crystal  symmetry  case  theory  result  measured
BeMg3TeS3  R3m  -  GGA-PBEsol  lowest optical-branch frequency at the BZ center (negative for an imaginary mode) 87.55 cm^-1; direction-averaged optical dielectric constant 5.013; direction-averaged n(0) 2.239  -
Mn2 Ni1 Pt9  P-3m1  +0.8% biaxial strain in the (0001) plane  GGA-PBEsol  lowest optical-branch frequency at the BZ center (negative for an imaginary mode) 74.97 cm^-1  -
LaNiCuGa  R3m  +3% uniaxial strain along [1-100]  MACE-MPA-0 (machine-learned potential)  lowest optical-branch frequency at the BZ center (negative for an imaginary mode) 70.61 cm^-1  -
ordered W0.5Mo0.5Si  P2_1/m  -  PET-OMat-S (machine-learned potential)  lowest optical-branch frequency at the BZ center (negative for an imaginary mode) 128.8 cm^-1  -
Hf1 Sc1 Sn1  P4/nmm  -  HSE06  lowest optical-branch frequency at the BZ center (negative for an imaginary mode) 90.79 cm^-1  -
Cd1 O6 Pb2 Zn3  C2  -  r²SCAN  lowest optical-branch frequency at the BZ center (negative for an imaginary mode) -175.2 cm^-1  -
Ge1 Ru2 Si1 Y2  P4mm  at 4 GPa  r²SCAN  lowest optical-branch frequency at the BZ center (negative for an imaginary mode) 132.8 cm^-1  -
2H-stannic sulfide  -  +2.4% uniaxial strain along [11-20]  r²SCAN+D3(BJ)  lowest optical-branch frequency at the BZ center (negative for an imaginary mode) 195.1 cm^-1; mean κ_lat (T = 300 K) 10.24 W m-1 K-1; phonon thermal conductivity perpendicular to the c-axis at 300 K 14.32 W m-1 K-1; c-axis lattice thermal conductivity at 300 K 2.073 W m-1 K-1; isotropic average of the lattice thermal conductivity tensor at 300 K in the absence of isotopic disorder 10.43 W m-1 K-1  SnS2 (P-3m1): thermal conductivity 3.45 W/(m K) (nanostructure, 16 nm, in the basal plane, 295 K, microfabricated thermoelectric measurement platform)
Bi2 Pb2 S1 Te4  R3m  -  rVV10  lowest optical-branch frequency at the BZ center (negative for an imaginary mode) 17.80 cm^-1  -
F1 I2 K1 Sn1  P2_1/m  +3% biaxial strain in the (001) plane  r²SCAN+D3(BJ)  lowest optical-branch frequency at the BZ center (negative for an imaginary mode) 32.70 cm^-1  -
Ag3 Pd1  I4/mmm  -  HSE06  lowest optical-branch frequency at the BZ center (negative for an imaginary mode) 114.7 cm^-1  -
Ag2TiCrS4  P2/m  on the lattice of Na2TiCrS4  HSE06  lowest optical-branch frequency at the BZ center (negative for an imaginary mode) -252.1 cm^-1  -